We ran DFT (LDA) on a substitutional bromine impurity at the selenium site (Br_Se) (site 2 of 2) in monoclinic CdZn4S3Se2 [Cm, No. 8] (1 out of 6) and found that its lattice parameter a is 6.771 Å, its cell parameter along the b axis is 3.909 Å, its lattice parameter c is 16.31 Å, its ⟨d_NN⟩ (dopant site, 4-fold coordination) is 2.607 Å and its change in cell volume per atom is 2.318 %. When orthorhombic ZrGeSi [F222, No. 22] is calculated with PET-OMat-S (machine-learned potential), the formation energy is -0.55 eV per atom. When a two-dimensional (2D) nanosheet of W4TeSe7 is calculated with DFT-PBEsol, the formation energy is -0.51 eV per atom. We ran DFT-PBE on a substitutional tin impurity at the tantalum site (Sn_Ta) in orthorhombic CrTaO4 [Cmmm, No. 65] (-3% biaxial strain in the (001) plane ({001} in the parent tetragonal cell), 1/4 doping) and found that its lattice parameter a is 6.324 Å, its cell parameter along the b axis is 6.441 Å, its lattice parameter c is 3.143 Å, its ⟨d_NN⟩ (dopant site, 6-fold coordination) is 2.065 Å and its change in cell volume per atom is 0.279 %. We ran DFT-PBEsol on a two-dimensional (2D) nanosheet of TaWS4 and found that its DOS within ~0.4 eV of E_F is 0.412 states/eV per atom. We ran DFT-PBE on the (010) surface of orthorhombic TaMo4 [Fmmm, No. 69] (6.7 Å thick layer) (remark: doubtful: it includes the strain energy of another functional's geometry) and found that its γ_surf is 2.81 J/m2. When cubic CoFe [Pm-3m, No. 221] is calculated with DFT-PBE, the net magnetization is 2.18 μB per atom. Experiment gives it a saturation moment per atom of 2.42 μB (ordered alloy). We ran DFT-PBEsol on tetragonal MgCdGe2As4 [I-4, No. 82] (remark: doubtful: the gap is so narrow that the bands may be inverted) and found that its effective mass of electrons is 0.03 m₀. We ran DFT-PBEsol on WP2 [C2/m] and found that its lattice parameter a is 8.467 Å, its cell parameter along the b axis is 3.151 Å, its lattice parameter c is 7.454 Å, its crystal density is 9.407 g/cm³, its average nearest-neighbor distance is 2.381 Å and its conventional-cell β is 119.2 degrees. In experiments on WP2 (C2/m), a = 8.49, b = 3.162, c = 7.456 Å (alpha, monoclinic OsGe2-type, single crystal, single-crystal X-ray diffraction, on the paper's own axes) and the density is 9.3 g/cm³ (α). We ran DFT-PBEsol on the (001) surface of orthorhombic NbIrSi [Pnma, No. 62] (7.3 Å thick layer) and found that its γ_surf is 3.06 J/m2. When the (101) surface of BaCr2As2 [I4/mmm] (7.8 Å film) is calculated with PET-OMat-S (machine-learned potential) (remark: not the ground state), the γ_surf is 0.87 J/m2. When the (11-20) surface of LaAgO2 [R-3m] (7.7 Å film) is calculated with MACE-MPA-0 (machine-learned potential), the γ_surf is 0.71 J/m2. When the (11-20) surface of rhombohedral Sn2SeTe [R-3m, No. 166] (4.3 Å thick layer) is calculated with DFT-PBEsol, the γ_surf is 0.26 J/m2. We ran DFT-PBEsol on a neutral arsenic vacancy (V_As) (next to 4 Al) in monoclinic In2Al3As5 [Cm, No. 8] (simulation box of 30 atoms) and found that its average displacement of first-nearest-neighbor atoms away from the defect site is -0.173 Å and its max. displacement of host atoms is 0.499 Å. We ran MACE-MPA-0 (machine-learned potential) on tetragonal Na2BrCl [P4/mmm, No. 123] and found that its volume is 25.6 Å^3/atom. We ran DFT-PBE on K8SeS3 [Pm-3m] and found that its VRH shear modulus G is 9.32 GPa, its Young's modulus E in the Hill approximation is 23.79 GPa, its maximum zone-centre vibrational frequency of the computational cell is 169.6 cm^-1, its ΔE_mix vs. Fm-3m K2Se and Fm-3m K2S is 2.396 meV per atom, its Poisson's ratio (Voigt–Reuss–Hill average) is 0.276 and its v_L (polycrystal) is 3.991 km s⁻¹.